Calculated properties

1. orthorhombic Bi$_{2}$O$_{6}$W (space group No. 29): vdW-DF2 lattice constant a 5.689 Å, lattice constant b 17.013 Å, lattice constant c 5.732 Å; vs experiment: a = 5.434, b = 16.426, c = 5.456 Å (powder XRD, on the paper's own axes)
2. D024 TiPd3 (space group P63/mmc): DFT (PBEsol) lattice constant a 5.470 Å, lattice constant c 8.929 Å; vs experiment: a = 5.48 Å (hexagonal)
3. Ag$_{2}$KS$_{4}$Sb (space group No. 121): vdW-DF2 lattice constant a 7.083 Å, lattice constant c 9.001 Å; vs experiment: a = 6.886, c = 8.438 Å (crystal structure determination)
4. CoSb2O6 (space group P42/mnm): vdW-DF2 lattice constant a 4.798 Å, lattice constant c 9.691 Å; vs experiment: a = 4.64, c = 9.25 Å (trirutile)
5. zircon-type LuO$_{4}$P (space group No. 141): r2SCAN+D4 lattice constant a 6.776 Å, lattice constant c 5.946 Å; vs experiment: a = 6.792, c = 5.955 Å (zircon)
6. CoZr$_{2}$ (space group No. 140): DFT-LDA lattice constant a 6.206 Å, lattice constant c 5.323 Å; vs experiment: a = 6.36, c = 5.514 Å (303 K, powder XRD)
7. Pt$_{3}$Tm (space group No. 221): LAK lattice constant a 4.119 Å; vs experiment: a = 4.042 Å (ordered Cu3Au type)
8. zircon ErVO4: BEEF-vdW lattice constant a 7.159 Å, lattice constant c 6.307 Å; vs experiment: a = 7.1, c = 6.28 Å (powder XRD)
9. L21 GaMn$_{2}$V: PBE+D3 lattice constant a 5.753 Å; vs experiment: a = 5.905 Å (L21, 298 K)
10. theta-Fe4Al13 (space group C2/m): BEEF-vdW lattice constant a 15.437 Å, lattice constant b 8.015 Å, lattice constant c 12.418 Å, cell angle β 107.70 degrees; vs experiment: a = 15.495, b = 8.084, c = 12.491 Å (monoclinic, powder XRD, on the paper's own axes)
11. B$_{2}$Nd$_{3}$Ni$_{13}$ (space group No. 191): LAK lattice constant a 5.135 Å, lattice constant c 10.938 Å; vs experiment: a = 5.023 Å (298 K)
12. Ge$_{2}$MnNa$_{2}$Se$_{6}$ (space group No. 140): PBE+U lattice constant a 7.980 Å, lattice constant c 19.438 Å; vs experiment: a = 7.772, c = 19.077 Å (153 K, diffraction)
13. MnP-type IrSi: DFT (PBE) lattice constant a 5.572 Å, lattice constant b 3.277 Å, lattice constant c 6.304 Å; vs experiment: a = 5.558, b = 3.211, c = 6.273 Å (diffraction, on the paper's own axes)
14. body-centered cubic Rb: r2SCAN meta-GGA lattice constant a 5.747 Å; vs experiment: a = 5.7 Å (bcc)
15. C15 Cu$_{2}$Mg: B3LYP lattice constant a 7.133 Å; vs experiment: a = 7.04 Å (Cu2Mg type (C15))
16. Re2Al (space group I4/mmm): vdW-DF-cx lattice constant a 2.977 Å, lattice constant c 9.596 Å; vs experiment: a = 2.98, c = 9.58 Å (powder)
17. PRe$_{2}$ (space group No. 62): rev-vdW-DF2 lattice constant a 5.553 Å, lattice constant b 2.948 Å, lattice constant c 10.081 Å; vs experiment: a = 5.54, b = 2.939, c = 10.04 Å (diffraction, on the paper's own axes)
18. N$_{3}$PZn$_{2}$ (space group No. 36): optB86b-vdW lattice constant a 9.346 Å, lattice constant b 5.464 Å, lattice constant c 4.965 Å; vs experiment: a = 9.378, b = 5.477, c = 4.924 Å (powder X-ray diffraction, on the paper's own axes)
19. zinc-blende BP: AM05 lattice constant a 4.519 Å; vs experiment: a = 4.538 Å (sphalerite, 298 K, low-temperature form)
20. IrSe$_{2}$ (space group No. 62): revTPSS lattice constant a 21.041 Å, lattice constant b 3.757 Å, lattice constant c 5.953 Å; vs experiment: a = 20.94, b = 3.74, c = 5.93 Å (diffraction, on the paper's own axes)
21. I$_{3}$Zr (space group No. 59): DFT (PBE) lattice constant a 6.689 Å, lattice constant b 14.145 Å, lattice constant c 8.205 Å; vs experiment: a = 6.679, b = 12.594, c = 7.292 Å (293 K, diffraction, on the paper's own axes)
22. α-SiZr: MS2 lattice constant a 7.001 Å, lattice constant b 3.778 Å, lattice constant c 5.298 Å; vs experiment: a = 6.968, b = 3.778, c = 5.291 Å (diffraction, on the paper's own axes)
23. Heusler NbNi$_{2}$Sn: AM05 lattice constant a 6.111 Å; vs experiment: a = 6.162 Å (AlCu2Mn type, powder)
24. Na$_{2}$O$_{3}$S (space group No. 147): rev-vdW-DF2 lattice constant a 5.482 Å, lattice constant c 6.093 Å; vs experiment: a = 5.45, c = 6.14 Å (G3_2)
25. NiNb2O6 (space group Pbcn): HSE06 hybrid DFT lattice constant a 14.066 Å, lattice constant b 5.695 Å, lattice constant c 5.009 Å; vs experiment: a = 14.032, b = 5.687, c = 5.033 Å (diffraction, on the paper's own axes)
26. body-centered cubic W: optB88-vdW lattice constant a 3.181 Å; vs experiment: a = 3.165 Å (bcc, 298 K)
27. UO2 (space group Fm-3m): vdW-DF-cx lattice constant a 5.372 Å; vs experiment: a = 5.46 Å (cubic, oxide formed on uranium at 140 C, X-ray powder diffraction)
28. YAB (Al$_{3}$B$_{4}$O$_{12}$Y) (space group No. 155): PBE+D3 lattice constant a 9.324 Å, lattice constant c 7.247 Å; vs experiment: a = 9.295 Å
29. KO$_{6}$Os$_{2}$ (space group No. 227): DFT-LDA lattice constant a 10.010 Å; vs experiment: a = 10.101 Å (cubic beta-pyrochlore, X-ray diffraction)
30. weissbergite (S$_{2}$SbTl): MS2 lattice constant a 6.186 Å, lattice constant b 6.356 Å, lattice constant c 11.799 Å, cell angle α 101.42 degrees, cell angle β 97.12 degrees, cell angle γ 104.30 degrees; vs experiment: a = 6.123, b = 6.293, c = 11.838 Å (on the paper's own axes)
31. KFeO2 (space group Pbca): DFT (PBE) lattice constant a 5.669 Å, lattice constant b 11.339 Å, lattice constant c 15.963 Å; vs experiment: a = 5.6, b = 11.26, c = 15.941 Å (320 K, neutron powder diffraction, on the paper's own axes)
32. hcp Tm: r2SCAN meta-GGA lattice constant a 3.526 Å, lattice constant c 5.663 Å; vs experiment: a = 3.52, c = 5.56 Å (hcp)